hybrid DFT (HSE06) run on NbWRu2Co2 (Imm2, #44) finished: electronic density of states near the Fermi level (within about 0.2 eV) = 0.515 states/eV per atom, spin polarization around the Fermi energy = 1.06 %, largest local magnetic moment (spin contribution) = 2.160 μ_B
HSE06+BSE run on C4H3N3 (Pc), +4.5% uniaxial strain along [001] finished: Eb^exc of the direct-exciton ground state = 2.313 eV, spectral position of the lowest-energy bright exciton = 3.780 eV, refractive index at 589 nm including excitonic effects = 1.852
HSE06+D3 run on C7H4Br2O (P2_1/m, #11), ε_biax = -1.5% in the (010) plane finished: volume = 13.0 Å^3/atom; vs measured: unstrained C7H4Br2O (P21/m): volume = 12.96 Å³/atom (123 K, diffraction)
DFT (PBEsol) run on Ru2CoPt4Cu (P4/mmm, #123) finished: volume = 13.7 Å^3/atom
DFT (r2SCAN) run on Ni2PtAl3 (P3m1, #156), ε_biax = +0.5% in the (10-10) plane finished: lattice constant c = 12.15 Å, density ρ = 8.083 g/cm^3, average nearest-neighbour interatomic distance = 2.471 Å, distance from nickel to the closest atom in its first coordination shell = 2.418 Å, maximum first-shell bond length around nickel = 2.785 Å, (10-10) out-of-plane strain = -0.489 %
HSE06+D3 run on C22H18B2 (P2_1/c, #14) finished: calculated electronic band gap = 2.95 eV
DFT (PBEsol) run on V3B4 (Immm), at 6 GPa finished: electronic density of states near the Fermi level (within about 0.2 eV) = 0.393 states/eV per atom
optPBE-vdW run on L12 PtNi3 (Pm-3m, #221), +1.5% [110] uniaxial strain finished: net magnetic moment μ = 0.60 μB/atom; vs measured: unstrained PtNi3 (Cu3Au type (L1_2), ordered, Pm-3m): saturation moment per atom = 0.38 μB (annealed, ordered; extrapolated to 0 K)
PBEsol+D3 run on BeSiAs2 (Amm2, #38) (remark: doubtful: it includes the strain energy of another functional's geometry) finished: enthalpy of formation = -0.13 eV per atom
PET-OMat-S (machine-learned potential) run on Co2AlCu (P4mm, #99) finished: enthalpy of formation = -0.13 eV per atom
SOGGA run on La2Pd3Au4 (Fmmm, #69), ε_biax = -3% in the (100) plane finished: electronic density of states near the Fermi level (within about 0.2 eV) = 0.409 states/eV per atom
mBEEF run on Mn2W5 (C2/m) (remark: doubtful: it includes the strain energy of another functional's geometry) finished: enthalpy of formation = 0.21 eV per atom
DFT (PBEsol) run on Al3B3N4As2 (P3m1) finished: electronic density of states near the Fermi level (within about 0.4 eV) = 0.113 states/eV per atom
PET-OMat-S (machine-learned potential) run on MgZnIn4Se8 (R3m) finished: enthalpy of formation = -0.60 eV per atom
WC run on CsCoBr3 (Pm-3m, #221) (remark: not the ground state) finished: calculated electronic band gap = 0.00 eV
DFT (PBEsol) run on ErScP2O8 (I-4m2, #119) finished: a-axis length = 6.747 Å, lattice constant c = 5.876 Å, density ρ = 4.992 g/cm^3, average nearest-neighbour interatomic distance = 1.661 Å
DFT (r2SCAN) run on Si4AsN3O2 (P1), P1 order with 42% unlike pairs finished: energy relative to the P1 ordering with 54% unlike pairs = -26.20 meV/atom
DFT (r2SCAN) run on Mg6S5Te (C2, #5) finished: ⟨dNN⟩ (Mg site, 4-fold coordination) = 2.512 Å
DFT (r2SCAN) run on silver indium ditelluride (Amm2, #38) finished: enthalpy of formation = -0.31 eV per atom; vs measured: AgInTe2 (I-42d): formation enthalpy = -123 kJ/mol
DFT (PBEsol) run on Sr3Y2MoO9 (P-3m1, #164) (remark: doubtful: two programs disagree under PBEsol) finished: mh* (harmonic average over directions) = 1.323 m0
hybrid DFT (HSE06) run on SrCo2NiF8 (P2/m, #10) (remark: not the ground state) finished: net magnetic moment μ = 0.67 μB/atom
hybrid DFT (HSE06) run on MnCoZn2 (I4/mmm, #139) finished: net magnetic moment μ = 1.32 μB/atom
SOGGA11 run on LaY2ScP4 (Imma) finished: volume = 23.3 Å^3/atom
vdW-DF3-opt1 run on RuBi2 (Fm-3m, #225) finished: volume = 24.2 Å^3/atom
DFT (PBEsol) run on Cu4In3Sn3Sb2 (R3m) finished: volume = 21.5 Å^3/atom
MS-PBEl run on ScCuF6 (R-3m, #166) (remark: doubtful) finished: mh* (harmonic average over directions) = 1.388 m0
MACE-MPA-0 (machine-learned potential) run on Ta2Rh2GaAl (P-6m2, #187) finished: frequency of the lowest Γ-point optical mode (negative values denote imaginary frequencies) = -46.84 cm-1
PBEsol+DMFT run on Ni4SnSb (P4mm), +3% shear strain between [001] and [110] finished: maximum dynamically screened moment of a d shell in the paramagnetic state = 0.087 μ_B, largest instantaneous d-shell magnetic moment = 0.980 μ_B, mass enhancement factor = 1.429
HSE12 run on ScTaN2O (P4mm, #99) finished: calculated electronic band gap = 2.70 eV
DFT (r2SCAN) run on Mg2ZnCoF8 (P-1, #2), applied [100]–[001] shear of +1.12% finished: average nearest-neighbour interatomic distance = 1.984 Å, distance from cobalt to the closest atom in its first coordination shell = 1.991 Å, maximum first-shell bond length around cobalt = 2.065 Å
DFT (PBEsol) run on La4NiO8 (Cmmm, #65), -0.5% [001] uniaxial strain finished: volume = 13.4 Å^3/atom
BEEF-vdW run on Hg3ZnS4 (Amm2, #38), Ima2 ordered phase (remark: doubtful: it includes the strain energy of another functional's geometry) finished: energy per atom referenced to the P-43m atomic arrangement = 11.66 meV/atom